Computed values

Sr3Sc2Ge3O12 [Ia-3d, No. 230]
functional: r2SCAN with independent particles and HSE06's gap, where absorption reaches 1 per μm
photon energy at which the absorption coefficient reaches 1 μm⁻¹: 5.44 eV

Sc3AsTe2 [C2/m, No. 12], (10-1) facet
functional: DFT-PBEsol
work function Φ: 3.56 eV

In2S3 [R-3c]
functional: AMSET without the carriers' screening of phonons (r2SCAN's bands fitted to HSE06's, with spin-orbit coupling)
polar optical phonon (POP) fraction of intrinsic electron scattering at 900 K: 97 %
best-to-worst-axis S²σ ratio at 900 K from AMSET, at the electron concentration that maximizes the best-axis S²σ: 1.0
AMSET power factor at 900 K and optimal electron doping along the most favourable axis: 4.2 μW/(cm K²)
σ (AMSET, ne = 10¹⁹ cm⁻³, T = 900 K): 126 S/cm
electron mobility at n = 10¹⁹ cm⁻³ and 900 K (AMSET): 79 cm² V⁻¹ s⁻¹

SrV2O6 (strontium metavanadate) [Pnma, No. 62]
functional: DFT-r2SCAN
computed electronic band gap: 3.09 eV

yttrium orthoaluminate perovskite
functional: G0W0 with spin-orbit coupling
computed electronic band gap: 8.35 eV

Al2GeSe [I-42d, No. 122]
functional: DFT-r2SCAN
lattice thermal conductivity along the most conductive direction at room temperature (BTE, r2SCAN): 23.03 W/m-K
lattice thermal conductivity enhancement on isotopic purification at room temperature (r2SCAN): 6.39 %

CuIn3Sb2Te2 [P-4m2]
functional: HSEsol
mean atomic volume: 31.7 Å3/atom

La(CN2)F [Cmcm]
functional: AMSET without the carriers' screening of phonons (r2SCAN's bands fitted to HSE06's, with spin-orbit coupling)
polar optical phonon (POP) fraction of intrinsic electron scattering at 900 K: 100 %
best-to-worst-axis S²σ ratio at 900 K from AMSET, at the electron concentration that maximizes the best-axis S²σ: 1.7
AMSET power factor at 900 K and optimal electron doping along the most favourable axis: 2.9 μW/(cm K²)
σ (AMSET, ne = 10¹⁹ cm⁻³, T = 900 K): 4 S/cm
electron mobility at n = 10¹⁹ cm⁻³ and 900 K (AMSET): 3 cm² V⁻¹ s⁻¹

CdInSbTe [Pmn21]
functional: DFT-r2SCAN
magnetic moment per atom: 0.00 μ_B/atom

TlEr3Te2 [Immm, No. 71]
functional: r2SCAN+rVV10
ΔHf: -1.20 eV/atom

Hg3ZnS4 [I-42m, No. 121], wavelength: 355, thickness: 2000, diameter: 50, bias: 3, gap: HSE06, bands: semilocal
functional: AMSET (on r2SCAN's bands)
electron mobility in the photodiode: 740.0 cm² V⁻¹ s⁻¹
μh (photodiode): 14.8 cm² V⁻¹ s⁻¹

Y2ZnTe [Cmcm, No. 63]
functional: DFT-r2SCAN
mean atomic volume: 26.6 Å3/atom

Sc2GeTe4 [C2/m, No. 12]
functional: Boltzmann equation in r2SCAN
average phonon linewidth-to-frequency ratio at room temperature from the Boltzmann transport equation with r2SCAN: 8.58 %

Li5Ni5Sn2O12 [C2, No. 5]
functional: r2SCAN+U, with HSE06's ε∞
maximum electromechanical coupling coefficient k_t²: 0.4 %
maximum piezoelectric voltage constant g33: 13.2 mV m/N
maximum piezoelectric energy-harvesting FOM (e31,f)²/(ε_0ε_r): 0.8 GPa
max. thickness-shear k²: 0.4 %

SrGa2Te4 [Cccm, No. 66]
functional: r2SCAN+rVV10
shear modulus: 18 GPa
Young modulus: 44 GPa

Ti3Co4Zn [R-3m, No. 166]
functional: DFT-r2SCAN
calculated density: 7.28 g cm⁻³
energy relative to competing phases: -14 meV per atom
cohesive energy: 4.67 eV/atom
Fermi-level density of states: 0.33 per eV per atom

corundum-type Mg4Nb2O9, temperature: 300, mass of: Nb, mass: 50.9
functional: Boltzmann equation in the hybrid HSE06, with Nb's mass set to 50.9
proportion of lattice thermal conductivity due to interband phonon tunnelling at room temperature (Boltzmann transport, HSE06, modified mass for one element): 9.86 %
four-phonon scattering fraction for heat-carrying phonons at room temperature (BTE, HSE06, one element's mass changed): 5.4 %
50% heat accumulation mean free path Λ50 at room temperature from the Boltzmann transport equation (HSE06, mass substitution on one element): 31.5 nm
HSE06 phonon BTE thermal conductivity in the a direction at room temperature with a modified mass for one atomic species: 7.71 W/m-K
κL along b at room temperature (BTE, HSE06, one element's mass modified): 7.71 W/m-K
c-axis κL at room temperature (HSE06, phonon BTE, one element's mass modified): 8.11 W/m-K

Gd3SbO7 [Cmcm, No. 63]
functional: DFT-r2SCAN
thermal-conductivity-weighted median phonon mean free path at room temperature from r2SCAN BTE calculations: 4.2 nm
four-phonon contribution to the total scattering rate of heat-carrying phonons at room temperature (BTE, r2SCAN): 28.0 %

La3Tl [Pm-3m]
functional: DFT-r2SCAN
remark: the magnetic order is undecided
magnetic moment per atom: 0.27 μ_B/atom

AlSb (aluminum antimonide)
functional: perturbation theory for phonon-assisted absorption (PBEsol, moved to HSE06's band edges)
phonon-assisted α(ħω = Eg + 0.2 eV, T = 10 K): 48.8 per cm
absorption coefficient for phonon-assisted transitions just above the energy gap: 170.4 per cm

Ca3Ni2Sn7 [Cmmm, No. 65], wavelength: 555, thickness: 200
functional: DFT-PBEsol
b* component in CIE L*a*b* color space: -5
C* (CIE L*C*h): 5
solar absorptance of a flat surface: 37 %
T_vis (daylight, 200 nm thick film): 0.00 %
width of the spectral range with hyperbolic behavior: 0.00 eV
reflectivity difference ΔR between polarisations at λ = 555 nm: 9 points

Zn2AlO2N [Cmc21, No. 36]
functional: r2SCAN+rVV10
calculated density: 5.03 g cm⁻³
energy relative to competing phases: 22 meV per atom
cohesive energy: 4.65 eV/atom

Ba3V2O8 [R-3m]
functional: r2SCANh, of the electrons alone, at long wavelengths
birefringence δ: 0.014
optical refractive index: 1.883

Lu3Al5O12 garnet
functional: r2SCAN0
ΔHf: -3.63 eV/atom

TmBiO3 [R3c]
functional: DFT-r2SCAN
ΔHf: -2.61 eV/atom

MnP-type palladium monogermanide
functional: DFT-PBEsol
mean atomic volume: 15.8 Å3/atom
measured: volume 15.75 Å³/atom (diffraction)

Li3TbTe3 [R-3, No. 148]
functional: DFT-HSE06
remark: 4f levels left out
computed Eg^dir: 2.97 eV
computed Eg (with SOC): 2.27 eV

GdS2 (gadolinium disulfide) [P21/c, No. 14]
functional: DFT-r2SCAN
largest atom-resolved magnetic moment: 6.98 μ_B
saturation magnetisation μ_0M_s: 0.00 T
ferromagnetic stabilization energy relative to the lowest competing magnetic order: -3 meV per magnetic atom

Nb8Ru [I4/mmm, No. 139]
functional: isotropic Eliashberg theory in r2SCAN
r2SCAN superconducting transition temperature from isotropic Eliashberg theory including any spin-orbit correction: 5.0 K

Zr4Co2In5 [P2/m, No. 10]
functional: DFT-PBEsol
bulk modulus B0: 104 GPa

Y4Co3Ga16 [P4/mmm, No. 123]
functional: r2SCAN, for the best-conducting or the mean polarisation
remark: above a zero of ε1 at 0.50 eV that is too damped to count
energy of the first plasmon for the polarisation of highest conductivity or averaged over polarisations: 14.80 eV

Tl5Pb4 [I4/mmm, No. 139]
functional: DFT-r2SCAN
mean atomic volume: 30.7 Å3/atom